First-principles data

Q: What does MACE-MPA-0 (machine-learned potential) give for ordered Mg₀.₅Zn₀.₅O (C2/m) (+1% [010] uniaxial strain)?
A: The energy relative to the unstrained cell is 0.710 meV/atom and the uniaxial stress, positive in tension is 2.243 GPa.

Q: What does PBEsol give for AlB₅N₆ (R3)?
A: The calculated band gap is 4.99 eV.

Q: What does MACE-MPA-0+D3(BJ) (machine-learned potential) give for SnZnNa₂O₄ (P-1)?
A: The shear modulus (Hill average) is 59.90 GPa, the Young's modulus (Hill average) is 150.3 GPa, the highest zone-centre vibration of the computed cell is 586.9 cm⁻¹, the energy relative to the C2/m order is -3.309 meV/atom, the Poisson's ratio (Hill average) is 0.255 and the longitudinal speed of sound in a polycrystal is 5.878 km/s.

Q: What does PBE0 give for RbK2Mn2F7 (I4/mmm) (+1.5% biaxial strain in the (001) plane, other dimensions held) (remark: not the ground state)?
A: The largest spin moment on one atom is 4.246 μB.

Q: What does r2SCAN+rVV10 give for Ag₂CsI₃ (Cmcm) (remark: doubtful: it includes the strain energy of another functional's geometry)?
A: The formation energy is -0.98 eV/atom.

Task: estimate the PBE+D3(BJ) result for Sb₂SSeTe (R3m).
Answer: formation energy -0.26 eV/atom

Task: estimate the GFN1-xTB (tight binding) result for zincblende GeC.
Answer: energy relative to the P63mc structure -5.48 meV/atom

Task: estimate the PBE result for FeB-type TiSi (Pnma) (+2.4% biaxial strain in the (100) plane).
Answer: volume 15.4 Å³/atom

Task: estimate the SevenNet-l3i5 (machine-learned potential) result for Pt₂CoRh (C2/m) (+2% [001] uniaxial strain).
Answer: energy relative to the unstrained cell 3.317 meV/atom and uniaxial stress, positive in tension 3.664 GPa

Task: estimate the TPSS result for hexagonal YAlO3 (P63/mmc) (remark: doubtful: it includes the strain energy of another functional's geometry).
Answer: energy relative to the Pm-3m structure 5.76 meV/atom

Task: estimate the r2SCAN result for huanzalaite (WMgO₄) ((010)-plane biaxial strain: -2%).
Answer: energy relative to the unstrained cell 8.539 meV/atom and mean in-plane stress, positive in tension -6.056 GPa

Task: estimate the r2SCAN result for HfZrO4 (P21/m) (remark: doubtful: it includes the strain energy of another functional's geometry).
Answer: formation energy -3.83 eV/atom

Q: What does MEAM (force field) give for omega-Zr (P6/mmm)?
A: The elastic constant C44 is 11.91 GPa, the Poisson's ratio (Hill average) is 0.370, the longitudinal speed of sound in a polycrystal is 4.443 km/s, the transverse speed of sound in a polycrystal is 2.015 km/s and the elastic Debye temperature is 236.6 K.
Experimentally, Zr (P6/mmm) has a Poisson's ratio of 0.311 (ultrasonic velocities), a longitudinal speed of sound of 4.996 km/s (polycrystal, ultrasonic interferometry at about 7-11 GPa), a transverse speed of sound of 2.616 km/s (polycrystal, ultrasonic interferometry at about 7-11 GPa) and a Debye temperature of 306.1 K (polycrystal, from elastic constants, from ultrasonic speeds at about 7-11 GPa).

Task: estimate the MACE-MPA-0 (machine-learned potential) result for In3GaSb2As2 (P3m1).
Answer: lowest optical phonon at the zone centre (negative if imaginary) 31.18 cm⁻¹

Task: estimate the LDA result for Ga₂NP (P3m1).
Answer: formation energy -0.34 eV/atom

Q: What does GW (G₀W₀@PBE) give for rock-salt PbTe (Fm-3m)?
A: The calculated band gap is 0.92 eV.
In experiments on it, the band gap is 0.19 eV (rock salt, 4 K, earlier experiment).